First-principles data

CuSe in Pmmn, sheet, 3 layers | LDA | electron work function 4.98 eV
tetragonal Nb1 O4 Ti1 in I4̄m2, (100)-oriented surface, 7.9 Å thick layer | PBE | surface energy 0.56 J/m²
monoclinic C5 Nb2 Ta1 W3 in Cm | vdW-DF-cx (remark: doubtful: it includes the strain energy of another functional's geometry) | ΔH_mix relative to Nb₃W₃C₅ (Cm) and Ta₃W₃C₅ (Cm) -4.964 meV per atom
cubic Co1 Cr1 Fe1 Si1 in F4̄3m, (110)-oriented surface, 6.0 Å thick layer | PBE (remark: doubtful) | surface energy 2.29 J/m²
orthorhombic B2 Co1 Fe3 in Fmm2, (110)-oriented surface, 3.6 Å thick layer | LDA | electron work function 4.32 eV
silicon-XII, (101̄1)-oriented surface, d_slab = 15.1 Å, hydrogen termination | PBE | E_vac − E_VBM 4.21 eV
cubic Cd3 Hg1 S4 in P4̄3m | LDA (remark: doubtful: it includes the strain energy of another functional's geometry) | ΔH_mix relative to HgS (F4̄3m) and CdS (F4̄3m) 2.566 meV per atom
Mo2 S3 Se1, 2D form | WC | CBM depth below vacuum 4.15 eV
hexagonal Cu2 Ga1 In1 O4 in P6̄m2, F on the O site (site 4 of 4), substituted fraction x = 1/24 | PBE | lattice parameter a 3.193 Å | c 23.46 Å | mean distance between the dopant and the closest atom 1.902 Å | volume change per atom 1.184 %
cubic gallium phosphide | PBEsol | lattice parameter a 5.435 Å | density 4.166 g/cc | mean NN distance 2.353 Å | P–neighbour distance averaged over the 4 closest atoms 2.353 Å [measured: a = 5.45 Å (zinc blende), density = 4.13 g/cm³ (zincblende, 300 K)]
tetragonal As1 In3 P2 in I4̄m2, Sb on the As site, substituted fraction x = 1/5 | HSE06@PBE | calculated maximum bandgap in the neighbourhood of the Fermi energy 0.854 eV | calculated electronic gap between occupied and empty levels 0.854 eV
rock-salt AgCl in Fm-3m, (001) surface, 16.9 Å film | HSE06@PBE | CBM depth below vacuum 4.21 eV [measured: AgCl (Fm-3m): electron affinity = 3 eV]
HfZr3P4I4 in P3m1 | PBE+D3(BJ) | volume per atom 26.3 Å^3/atom
triclinic Mo1 Re1 S4 in P1̄, P on the S site (site 3 of 4), substituted fraction x = 1/16 | PBE+D3(BJ) | lattice parameter a 3.114 Å | b 5.413 Å | c 12.42 Å | average nearest-neighbor distance at the 3-coordinate dopant site 2.434 Å | volume change per atom -0.718 %
monoclinic As5 Ga3 In2 in Cm, Zn on the In site (site 2 of 2), substituted fraction x = 1/6 | PBEsol | calculated electronic gap between occupied and empty levels 0.000 eV
SrCaGe in Pnma, (001) surface, 13.8 Å film | PBE | mean NN distance 3.088 Å | separation of the film's two opposite outermost atomic planes 12.35 Å | min. internuclear distance 3.001 Å
trigonal Br6 Sc1 V1 in P3̄1m | HSE03 | largest single-site spin moment (m_max) 1.919 μB
orthorhombic Hf1 N2 Zr1 in Pmma | PBE | formation energy from the elements -1.72 eV/atom
monoclinic Al4 As2 P1 Sb1 in Pm | r²SCAN | CBM effective mass 0.24 m_e
orthorhombic Co3 La2 in Cmce | PET-OMat-S (machine-learned potential) | formation energy from the elements -0.07 eV/atom
rhombohedral Cd2 Ga3 In1 O8 in R3̄m, neutral Ga-on-Cd antisite, supercell size: 28 atoms, reference: pure elements | MACE-MPA-0 (machine-learned potential) (remark: doubtful: the cell, or its vacuum, may be too small for this result) | defect formation energy -0.98 eV
monoclinic As1 Ga1 In1 P1 in Pm | r²SCAN | volume per atom 24.1 Å^3/atom
TiNiGe in Pnma, (001) surface, 10.6 Å film | PBEsol | mean NN distance 2.425 Å | separation of the film's two opposite outermost atomic planes 9.250 Å | min. internuclear distance 2.310 Å
Cr3Si-type Ta₃Si, Bi on the Si site, 12.5% Bi substitution | SCAN (remark: doubtful) | near-Fermi-level density of states (DOS, window half-width ≈ 0.4 eV) 0.793 states/eV per atom
orthorhombic Co5 Mg12 Ni1 in C222 | EAM (force field) (remark: doubtful: it relaxed to a cell whose proportions differ from the given one's by over 8%) | G_Hill 18.21 GPa | E_Hill 49.96 GPa | highest phonon frequency at q = 0 for the cell used in the calculation 323.3 cm^-1 | ΔH_mix relative to Mg₂Ni (P6222) and Mg₂Co (P6222) 0.224 meV per atom
zinc-blende gallium antimonide in F4̄3m, neutral Li at an interstitial site, supercell size: 32 atoms | PBE | max. displacement of host atoms 0.085 Å
trigonal Hf1 Nb1 S4 in P3̄m1, neutral vacant Hf site, supercell size: 24 atoms | rev-vdW-DF2 | near-Fermi-level density of states (DOS, window half-width ≈ 0.4 eV) 0.658 states/eV per atom
cubic Ag3 Li4 Na1 S4 in P4̄3m | r²SCAN (remark: doubtful: it includes the strain energy of another functional's geometry) | ΔH_mix relative to LiAgS (F4̄3m) and LiNaS (F4̄3m) 3.205 meV per atom
LiAg2Ga in Fm-3m | PBEsol (remark: doubtful: the k-mesh, or the interpolation on it, may be too coarse) | near-Fermi-level density of states (DOS, window half-width ≈ 0.4 eV) 0.254 states/eV per atom
monoclinic Hf2 S6 Zr1 in C2/m | LDA (remark: doubtful: it includes the strain energy of another functional's geometry) | formation energy from the elements -1.78 eV/atom
cubic cesium cadmium bromide | r²SCAN | polycrystalline longitudinal sound velocity 3.209 km s⁻¹ | aggregate shear-wave velocity V_S 1.740 km s⁻¹ | Debye temperature from elastic constants 178.3 K
monoclinic Al1 Cu5 in P2/m | EAM (force field) | incompressibility 146 GPa